DFT results

- Y4Te3SeS3 in C2: vdW-DF-cx volume 27.5 Å³ per atom
- CaCO3 in Ama2: r2SCAN meta-GGA volume 12.3 Å³ per atom [experimental value: volume = 12.51 Å³/atom (293 K, diffraction)]
- ordered ZnS₀.₂₅Se₀.₅Te₀.₂₅ in Cm, no. 8: Stillinger-Weber (force field) volume 23.5 Å³ per atom
- RbAuSe (rubidium gold selenide) in Cmcm, no. 63: HSE06 hybrid DFT volume 34.6 Å³ per atom [experimental value: volume = 31.76 Å³/atom (diffraction)]
- Mo3Ir in Pm-3n, +2% uniaxial strain along [111]: HSE06 hybrid DFT volume 15.2 Å³ per atom
- TaMoVCrC2 in P4mm: r2SCAN meta-GGA volume 11.4 Å³ per atom
- Sr2Pd2Ag in Immm: DFT (PBEsol) volume 23.6 Å³ per atom
- IrCu2 in P-3m1: optB88-vdW volume 13.1 Å³ per atom
- intermetallic VAu₃ in P4/nmm, no. 129: HSE06 hybrid DFT volume 16.5 Å³ per atom
- Ag2 Cd1 S2 Se2 Si1 in Fmm2, no. 42: PET-OMat-S (machine-learned potential) volume 24.6 Å³ per atom
- NiAs-type MgTe, -1.5% (112̄0) biaxial strain: DFT (PBEsol) volume 25.3 Å³ per atom [experimental value: unstrained MgTe (P63mc): volume = 33.00 Å³/atom (diffraction)]
- As1 Cu1 S1 Si1 in R3m, no. 160: DFT (PBEsol) volume 18.7 Å³ per atom
- ZnS (zinc sulfide) in P3m1, no. 156, -0.5% (101̄0) biaxial strain: DFT-LDA volume 18.6 Å³ per atom [experimental value: unstrained ZnS (8-layer polytype, P63mc): volume = 19.71 Å³/atom (diffraction)]
- ordered InSe₀.₇₅S₀.₂₅ in R3m, no. 160: MACE-MPA-0+D3(BJ) (machine-learned potential) volume 29.4 Å³ per atom
- Rb2AuBr in R-3m: SG4 volume 41.9 Å³ per atom
- Cl6 Ge1 Li2 Pb1 in R3, no. 146: r2SCAN meta-GGA volume 24.8 Å³ per atom
- ZrS₂ (zirconium sulfide) in C2/m, no. 12: PET-OMAD-S (machine-learned potential) volume 22.1 Å³ per atom
- Mn6InGaC2 in Fm-3m, +1% uniaxial strain along [001]: HISS volume 15.1 Å³ per atom
- ordered Ga₀.₅Al₀.₅As₀.₂₅Sb₀.₇₅ in Cm, no. 8: r2SCAN meta-GGA volume 27.5 Å³ per atom
- Ga₄SnO₈ (gallium tin oxide) in C2/m, no. 12: MACE-MPA-0 (machine-learned potential) volume 12.0 Å³ per atom
- Ca₂Pb₃O₈ (calcium lead oxide) in C2/m, no. 12, 5 GPa: vdW-DF3-opt2 volume 14.7 Å³ per atom
- TiRhGe (titanium rhodium germanide) in P6₃/mmc, no. 194: HSE06 hybrid DFT volume 14.4 Å³ per atom
- Ag1 I6 In1 Na1 Y1 in R3, no. 146: PET-MAD-S 1.6 (machine-learned potential) volume 39.4 Å³ per atom
- I2 Sr2 Te1 in P3̄m1, no. 164, +2% (0001) biaxial strain: rVV10 volume 42.8 Å³ per atom